DFT results

formula  symmetry  measured  theory  cell volume per atom [Å³/atom]
SnClF  Pnma  volume = 22.59 Å³/atom (diffraction)  HSE06+D3  22
RbNb(AsO4)2  No. 12  -  r2SCAN meta-GGA  17
calcium ferrite (CaFe2O4)  No. 141  -  DFT (PBE)  12
TaVW4C3  No. 8  -  r2SCAN meta-GGA  12